Calculated properties

When undoped BiBr (C2/m) is measured, the band gap is 0.26 eV (4.2 K, scanning tunnelling spectroscopy away from step edges). Calculations on substitutional tin on the bismuth site (site 1 of 4) in BiBr (space group P-1) (1 of 16 replaced) with GW (G₀W₀@r2SCAN) (remark: doubtful) yield a computed largest energy gap near the Fermi level of 0.597 eV.

Calculations on Fe3CoNi (space group R3m) with PET-OMat-S (machine-learned potential) (remark: not the ground state) yield a formation energy from the elements of 0.05 eV per atom.

Calculations on YFe4Si2 (space group P42/mnm) with PET-OMat-S (machine-learned potential) yield a formation energy from the elements of -0.46 eV per atom.

Calculations on Zr5N2 (space group P-1) with HISS yield a near-Fermi-level density of states (DOS, window half-width ≈ 0.4 eV) of 0.425 states/eV per atom.

With M06-SX, we obtain for Ti2OsRu3Si2 (space group Pn-3m) a computed band gap of 1.02 eV.

With r2SCAN, we obtain for MnRuRhSi (space group F-43m) a magnetic moment per atom of 1.01 μB per atom.

With BLYP, we obtain for Ca3TaNb3N8 (space group R-3m) (remark: doubtful: it includes the strain energy of another functional's geometry) a formation energy from the elements of -1.11 eV per atom.

With r2SCAN+SOC, we obtain for substitutional tungsten on the lanthanum site in rhombohedral perovskite LaCuO3 (1 of 8 replaced) (remark: doubtful: it includes the strain energy of another functional's geometry) a ΔE_sub of 3.31 eV.

With HSE06, we obtain for a U2Ir2In(100) slab (space group P4/mbm) (11.4 Å slab) (remark: doubtful) a work function φ of 3.19 eV.

Calculations on substitutional nickel on the chromium site (site 3 of 4) in TlCr3Se5 (space group P-1) (1 of 12 replaced) with PBEsol (remark: doubtful) yield a ΔE_sub of 0.66 eV.

With PBEsol+SOC, we obtain for a Sr2CuP2O8(001) slab (space group C2/m) (6.3 Å slab) (remark: not the ground state) a magnetic moment per atom of 0.08 μB per atom.

With HSE06, we obtain for Ni2In2Bi (space group P3m1) a near-Fermi-level density of states (DOS, window half-width ≈ 0.4 eV) of 0.377 states/eV per atom.